Mg(BrO3)2 (Fdd2) was studied in DFT-r2SCAN, where its density equals 3.79 g/cm³ and its cohesive energy equals 2.83 eV/atom.
Within r2SCAN+rVV10, TiV2O7 (P21/m) is found to have an energy of formation of -2.72 eV/atom.
AlC2N4Rb (I4/mcm) was studied in DFT-r2SCAN, where its energy of formation equals -0.60 eV/atom.
Within DFT-r2SCAN, Ni2O4Pd (Fd-3m) is found to have an energy of formation of -0.80 eV/atom.
NaS2Sc (R-3m) was studied in a fit to the RPA's screening (on r2SCAN's bands), where its inverse range of the screening equals 1.25 Å⁻¹.
HfO6Sr2Ti (P2_1/c) was studied in DFT-r2SCAN, where its energy of formation equals -3.54 eV/atom.
As4B4Ni3 (P-43m) was studied in DFT-PBE, where its net moment equals 0.00 μB/atom.
CoFe4NiO8 (C2/m) (transition: Curie) was studied in r2SCAN+U fit to orders, mean field, where its mean-field Curie temperature by the fit to orders equals 955 K.
Cl6Cs2Po (Fm-3m) was studied in r2SCAN+rVV10, where its energy of formation equals -1.70 eV/atom.
N5W3Zn (Cm) was studied in DFT-r2SCAN, where its density equals 12.07 g/cm³, its energy above competing phases equals 34 meV/atom, its cohesive energy equals 5.96 eV/atom and its states at Fermi level equals 0.05 per eV per atom.
Within DFT-HSE06, CaO6Sr2W (P2_1/c) is found to have a calculated band gap of 4.65 eV. When it is measured, the band gap is 3.51 eV (double perovskite, powder, optical gap quoted from earlier work).
AlH4Li (C222_1) was studied in DFT-r2SCAN, where its energy of formation equals -0.18 eV/atom. In experiments on AlH4Li (P21/c), the formation enthalpy is -116.3 kJ/mol (298.15 K).
Eu2Ge (Pnma) was studied in DFT-PBE, where its energy of formation equals -0.62 eV/atom.
BiRhTb (P6_3mc) was studied in DFT-r2SCAN (remark: 4f levels left out), where its calculated band gap equals 0.00 eV.
S2U2Y (P-3m1) was studied in DFT-r2SCAN, where its shear modulus equals 55 GPa and its Young's modulus equals 141 GPa.
Mg3Rh (C2/m) was studied in DFT-r2SCAN, where its energy of formation equals -0.31 eV/atom.
Ta4Cu3Al3Si2 (Pm) was studied in DFT-PBE, where its energy of formation equals -0.37 eV/atom.
Within DFT-r2SCAN, Os2PrSi2 (I4/mmm) (remark: 4f moments left out) is found to have a net moment of 0.00 μB/atom.
half-Heusler BiMnPt was studied in r2SCAN+rVV10, where its density equals 11.88 g/cm³, its energy above competing phases equals 131 meV/atom, its cohesive energy equals 4.42 eV/atom and its states at Fermi level equals 0.29 per eV per atom.
K3MnNi3O8 (C2/m) was studied in r2SCAN+U (remark: the magnetic order is undecided), where its net moment equals 0.27 μB/atom.
AlLiO6V4 (C2) was studied in r2SCAN+U, where its density equals 4.93 g/cm³ and its energy above competing phases equals 57 meV/atom.
CdKP (P6_3/mmc) was studied in HSEsol, where its calculated least direct gap equals 1.03 eV, its density equals 3.73 g/cm³ and its energy above competing phases equals 17 meV/atom.
Within DFT-HSE06, BaReO3N (Pnma) is found to have an energy of formation of -1.81 eV/atom.
PbSb2O6-type MnO6Sb2 was studied in DFT-HSE06, where its calculated band gap equals 2.64 eV. Experiment gives MnO6Sb2 (P321) a band gap of 1.78 eV (nanostructure, photoacoustic spectroscopy).
Within DFT-r2SCAN, C2N4Si (Pn-3m) is found to have a volume of 20.9 Å³/atom.
LiMnAs (F-43m) was studied in DFT-r2SCAN, where its density equals 4.20 g/cm³, its energy above competing phases equals -77 meV/atom and its cohesive energy equals 3.22 eV/atom. Experimentally, LiMnAs (LiMnP type, P4/nmm) has a density of 4.02 g/cm³ (measured density).
Within DFT-PBE, LuPdPtSc (F-43m) is found to have a volume of 19.2 Å³/atom.
Within DFT-r2SCAN, CuLaPb (P6_3/mmc) is found to have a bulk modulus of 66 GPa.
F6Li2Mn (I4_122) was studied in DFT-r2SCAN (remark: the magnetic order is undecided), where its net moment equals 0.33 μB/atom.
Within DFT-r2SCAN, Ba2Cl2Cu3O4 (I4/mmm) is found to have a bulk modulus of 57 GPa.
Within DFT-PBE, B5Pr2Si (Cmmm) is found to have a shear modulus of 117 GPa and a Young's modulus of 274 GPa.
CCaO3 (R32) was studied in PBEsol, harmonic, where its lowest optical phonon at Γ (negative if imaginary) by PBEsol equals 97 cm⁻¹, its highest phonon at Γ without the LO shift by PBEsol equals 1398 cm⁻¹, its lowest phonon among the waves that double the cell (negative if imaginary) by PBEsol equals -15 cm⁻¹, its most imaginary phonon (negative, or 0 if there is none) by PBEsol equals -31 cm⁻¹ and its top of the phonon spectrum by PBEsol equals 1539 cm⁻¹. In experiments on CCaO3 (Pnma), the highest zone-centre phonon is 1575 cm⁻¹ (298 K, Raman spectroscopy).